DFT results

| Crystal | Space group | Case | Method | Remark | Result | experiment |
|---|---|---|---|---|---|---|
| AuIn | Cmmm | at 4.5 GPa | PBEsol | - | electronic density of states near the Fermi level (within about 0.2 eV) 0.253 states/eV per atom; average band velocity magnitude at EF 13.63 10⁵ m/s | - |
| tetragonal Sr3Nb2SnO9 | P4/mmm | - | SevenNet-l3i5 (machine-learned potential) | - | C44 53.04 GPa; VRH Poisson's ratio 0.300; speed of sound (longitudinal, polycrystalline) 6.649 km s⁻¹; S-wave velocity of the polycrystalline material 3.557 km s⁻¹; Debye characteristic temperature from elastic data 492.7 K | - |
| berlinite (AlPO4) | P3121 | - | WC | - | computed electronic band gap 5.72 eV | AlPO4 (phase not stated): optical gap 8.1 eV |
| monoclinic Zn2As2O7 | C2/m | - | PET-MAD-S 1.6 (machine-learned potential) | - | average volume per atom 11.8 A^3/atom | Zn2As2O7 (C2/c): volume 12.13 Å³/atom (240 K, diffraction) |
| tetragonal Al2PSb | P4/mmm | at 3 GPa | PBEsol | - | electronic density of states near the Fermi level (within about 0.2 eV) 0.489 states/eV per atom | - |
| hexagonal MoP | P-6m2 | +2.25% shear strain between [1-100] and [11-20] | AM05 | - | electronic density of states near the Fermi level (within about 0.2 eV) 0.378 states/eV per atom; average band velocity magnitude at EF 6.393 10⁵ m/s; strain energy Es 2.621 meV atom⁻¹; τ 2.635 GPa | - |
| FeSe | - | 2D form, -0.8% biaxial strain in its plane | PBE | doubtful | electron work function 4.32 eV | - |
| InSe | - | 2D form, +4% uniaxial strain along a shortest lattice vector | LDA (VWN) | - | directional harmonic mean hole mass ⟨1/mh*⟩⁻¹ 0.707 m_0 | - |